Calculated properties

1. trigonal Te, uniaxially strained by +1% along [1-100]: r2SCAN+D4 calculated bandgap 0.46 eV; vs measured: unstrained Te (P3121): band gap 0.33 eV (298 K)
2. InGaP2 [Cm]: DFT (PBEsol) volume per atom 22.6 A^3/atom
3. anatase TiO<sub>2</sub>, -3% biaxial strain parallel to (001): DFT (PBE) static relative permittivity 37.2; vs measured: unstrained TiO2 (anatase, I41/amd): static permittivity 31
4. hcp V [P63/mmc]: SevenNet-l3i5 (machine-learned potential) volume per atom 13.9 A^3/atom; vs measured: V (Im-3m): volume 13.83 Å³/atom (diffraction)
5. TaNbO<sub>5</sub> (tantalum niobium oxide) [P2<sub>1</sub>/m], under 4 GPa: DFT (PBE) electron band mass 0.55 mₑ
6. VSeTe, sheet, +1% uniaxial strain along a shortest lattice vector: r2SCAN+rVV10 electron band mass 0.78 mₑ
7. Pb2CoSe2Te [P3m1]: MACE-MPA-0 (machine-learned potential) E<sub>form</sub> -0.25 eV per atom
8. Fe-Cu-Sn compound Fe<sub>6</sub>CuSn<sub>4</sub> [R-3m], under 5 GPa: DFT (PBEsol) length of lattice vector a 5.229 angstrom, cell parameter along the c axis 20.09 angstrom, D<sub>calc</sub> 9.146 g/cm^3, average nearest-neighbor distance 2.490 angstrom, shortest Fe–X distance (X in the first shell) 2.446 angstrom, distance from iron to the furthest atom in its first coordination sphere 2.783 angstrom
9. groutite (HMnO<sub>2</sub>), relaxed from Pnma: MACE-MPA-0 (machine-learned potential) (remark: not the ground state) energy relative to the P21/c phase -1.54 meV atom⁻¹
10. ordered InP<sub>0.375</sub>As<sub>0.625</sub> [Pm], Pm configuration, 54% heteroatomic pairs: DFT (r2SCAN) ΔE relative to the Pm ordered structure (46% unlike pairs) -0.650 meV atom⁻¹
11. CuC<sub>5</sub>N<sub>3</sub>H<sub>4</sub>S [P2<sub>1</sub>], under 2 GPa: PBE+D3 calculated minimum direct band gap 1.196 eV
12. TiO [P-62m]: RPBE (remark: doubtful: it includes the strain energy of another functional's geometry) energy relative to the C2/m phase -36.38 meV atom⁻¹
13. Ge1 Sb2 Se1 Te3 [Imm2]: PET-OMat-S (machine-learned potential) (remark: without LO-TO splitting) highest Γ-point phonon frequency 208 cm⁻¹
14. ScAlO<sub>3</sub> (scandium aluminum oxide) [R32]: DFT (PBE) D<sub>calc</sub> 3.864 g/cm^3, average nearest-neighbor distance 1.971 angstrom, length of lattice vector a 5.105 angstrom, cell parameter along the c axis 13.70 angstrom, mean bond length between the Sc site and its 6 nearest neighbours 2.122 angstrom; vs measured: ScAlO3 (perovskite, Pnma): density 4.28 g/cm³
15. Ce-Tl compound Ce<sub>3</sub>Tl [Pm-3m], ε<sub>biax</sub> = +3% in the (001) plane, all other strains zero: DFT (r2SCAN) (remark: doubtful) ΔE vs. the undeformed cell 11.68 meV atom⁻¹, mean in-plane stress σ<sub>∥</sub> (positive = tensile) 2.723 GPa
16. Ru-Pt-Ga compound RuPtGa<sub>2</sub> [P4/mmm]: DFT (LDA) volume per atom 13.6 A^3/atom
17. Ag-Cu-In-Sn compound Ag<sub>2</sub>Cu<sub>3</sub>InSn<sub>2</sub> [Pm], under 3 GPa: DFT (PBE) volume per atom 18.0 A^3/atom
18. CoCdH3 [Cmcm], at 4 GPa: r2SCAN+rVV10 N(E) within ~0.2 eV of E<sub>F</sub> 0.139 states/eV per atom
19. Ge1 O8 Si2 Sn1 [Cmm2], ε<sub>biax</sub> = +1.6% in the (100) plane, all other strains zero: PBEsol+D3 electron band mass 0.28 mₑ
20. hexagonal Gd<sub>2</sub>O<sub>3</sub> [P-3m1], uniaxially strained by -3% along [11-20]: DFT (r2SCAN) magnetization M 2.80 Bohr magnetons per atom
21. AuGaTe<sub>2</sub> (gold gallium telluride) [R-3m]: PET-OMAD-S (machine-learned potential) E<sub>form</sub> -0.12 eV per atom
22. PtCu4 [R-3m], +1.5% biaxial strain in the (0001) plane: rSCAN N(E) within ~0.2 eV of E<sub>F</sub> 0.331 states/eV per atom
23. hexagonal Ge<sub>2</sub>Bi<sub>2</sub>Te<sub>5</sub> [P-3m1], -1% biaxial strain parallel to (0001): rev-vdW-DF2 volume per atom 30.9 A^3/atom
24. C1b MnPtSb: hybrid DFT (HSE06) calculated bandgap 0.00 eV